Calculated properties

When Sr2Si [No. 62] is calculated with HSEsol, the computed minimum direct energy gap is 0.727 eV.
When AlBN2 [No. 160] (-0.5% uniaxial strain along [0001]) is calculated with PBE0@PBE, the computed minimum direct energy gap is 6.047 eV.
When cristobalite-type BPO4 is calculated with r2SCAN+rVV10, the computed minimum direct energy gap is 8.522 eV.
When rock-salt CsF [No. 225] is calculated with LDA, the computed minimum direct energy gap is 5.533 eV.
When B1 KF is calculated with GW (G0W0 from PBE), the computed minimum direct energy gap is 9.858 eV. In the lab, KF (Fm-3m) shows a band gap of 10.8 eV (rock salt, mostly low-temperature values).
When Mg2CaN2 [No. 164] is calculated with MS2, the computed minimum direct energy gap is 2.410 eV. As measured, it has a band gap of 3.2 eV (trigonal P-3m1, powder, 300 K, diffuse reflectance).
When In2PAs [P-4m2] is calculated with PBEsol (remark: doubtful: the gap is so narrow that the bands may be crossed or inverted), the computed minimum direct energy gap is 0.051 eV.
When Al2PAs [No. 115] (+4.5% biaxial strain in the (001) plane, other dimensions held) is calculated with mBJ, the computed minimum direct energy gap is 2.134 eV.